- In2Al2PSb3 in P3m1: PET-OMAD-S (machine-learned potential) bulk elastic modulus 51 GPa
- Sc2CO in R3m: DFT-PBE volume per atom 15.2 Å³ per atom
- Cd2CuO3 in Immm, -0.5% biaxial strain in the (100) plane: DFT-PBE N(E) within ~0.2 eV of EF 0.136 states/eV per atom
- copper (Cu) in Fm-3m: DFT-PBE average nearest-neighbor distance 2.569 Å, lattice parameter a 3.634 Å, mean bond length between the Cu site and its 12 nearest neighbours 2.569 Å [expt.: a = 3.6 Å (fcc, 298 K)]
- IrPdNiSi6 in Imm2: DFT-r2SCAN volume per atom 14.6 Å³ per atom
- BaCuF4 in Cmc21, +3% biaxial strain in the (001) plane, other dimensions held: DFT-PBE highest spin magnetic moment among all atomic sites 0.722 μ_B, direction-averaged in-plane stress σip (positive for tension) 3.127 GPa
- WNbS2Se2 in P3m1, +2.4% biaxial strain in the (0001) plane, other dimensions held: DFT (LDA) N(E) within ~0.2 eV of EF 0.481 states/eV per atom
- lanthanum hexaboride (LaB6) in Pm-3m: r²SCAN+rVV10 theoretical Eg 0.00 eV
- Al3As2Sb in P3m1, -0.5% biaxial strain in the (0001) plane: DFT-r2SCAN lattice parameter a 4.100 Å, lattice constant c 20.45 Å, crystallographic density Dx 3.933 g/cc, average nearest-neighbor distance 2.501 Å, shortest Sb–neighbor distance in the first coordination shell 2.587 Å, longest center-to-vertex distance in the Sb coordination polyhedron 2.669 Å
- LaBiFe2O6 in R32, spins alternating (0001) planes: DFT-PBE (remark: doubtful: it includes the strain energy of another functional's geometry) energy relative to the ferromagnetically initialized state -238.4 meV per Fe atom
- NiO, sheet: DFT-PBE lattice parameter a 2.708 Å, average nearest-neighbor distance 1.915 Å, vertical distance between the top and bottom atoms 0.000 Å, shortest O–neighbor distance in the first coordination shell 1.915 Å, longest center-to-vertex distance in the O coordination polyhedron 1.915 Å
- Hf2V3Ge in P63/mmc: DFT-PBE volume per atom 16.5 Å³ per atom
- germanium phosphide (GeP), nanosheet, +2.25% biaxial strain in its plane: DFT (LDA) lowest zone-centre optic mode frequency (negative when imaginary) 64.10 cm-1
- Mg2SnSiN4 in I-4, +3% biaxial strain in the (100) plane: DFT-PBEsol (remark: doubtful) hole effective mass (harmonic mean over directions) 1.121 m₀
- In5P2As3 in Imm2: GFN1-xTB (tight binding) elastic Debye temperature θD 207.4 K
- Mg4ZnO5 in I4/m: PBEsol+U average electron effective mass 0.33 m₀
- SrFe2SiO6 in C2: PBE+U volume per atom 12.6 Å³ per atom
- zincblende SiGe, +3.38% shear strain between [110] and [001]: GW (G0W0 from PBE) theoretical Eg 0.80 eV [expt.: Si0.5Ge0.5 (alloy, amorphous): optical gap = 1.43 eV (film, hydrogenated a-Si,Ge:H, about 50 at.% Ge, magnetron sputtered, Tauc plot)]
- Sc2In in P63/mmc: PBE+rVV10L N(E) within ~0.2 eV of EF 1.366 states/eV per atom
- 4H-silicon carbide in P63mc, started as P63mc: DFT-r2SCAN ΔHf -0.36 eV atom⁻¹ [expt.: formation enthalpy = -66.6 kJ/mol (4H)]
- CoPt2Ni in Pmmm: EAM (force field) volume per atom 12.8 Å³ per atom
- InGaSTe in Fmmm: DFT-r2SCAN volume per atom 27.8 Å³ per atom
- tungsten trioxide (WO3) in Cmcm, -3% uniaxial strain along [100]: DFT-r2SCAN (remark: without LO-TO splitting) highest optical phonon frequency at Γ 1006 cm-1
- rocksalt lanthanum nitride in Fm-3m, -2.4% uniaxial strain along [001]: DFT-PBEsol theoretical Eg 0.00 eV
- LiFeN in P63mc: DFT-PBEsol lattice parameter a 2.934 Å, lattice constant c 8.417 Å, crystallographic density Dx 4.064 g/cc, average nearest-neighbor distance 1.916 Å, shortest Fe–neighbor distance in the first coordination shell 1.759 Å, longest center-to-vertex distance in the Fe coordination polyhedron 1.759 Å
- PtNi5 in Cmmm, no spin: DFT-PBE lattice parameter a 3.616 Å, b lattice parameter 10.72 Å, lattice constant c 3.611 Å, crystallographic density Dx 11.59 g/cc, average nearest-neighbor distance 2.501 Å
- ZrSiC2 in P3m1, P3m1 order with 25% unlike pairs: DFT-PBEsol volume per atom 13.2 Å³ per atom
- Zn3SeTe2 in I-4m2, +1.2% uniaxial strain along [001]: SevenNet-l3i5 (machine-learned potential) volume per atom 27.6 Å³ per atom
- Pd2Ni2GeSi3 in Pm: PET-OMat-S (machine-learned potential) (remark: without LO-TO splitting) highest optical phonon frequency at Γ 370 cm-1
- Mg3ZnSe4 in Cmmm: DFT-PBE (remark: doubtful) lowest zone-centre optic mode frequency (negative when imaginary) -80.85 cm-1
- defect chalcopyrite cadmium indium telluride: DFT-PBE volume per atom 36.8 Å³ per atom [expt.: volume = 34.10 Å³/atom (diffraction)]
- WSeTe in P-3m1, +1% biaxial strain in the (0001) plane: r²SCAN+D3(BJ) volume per atom 23.3 Å³ per atom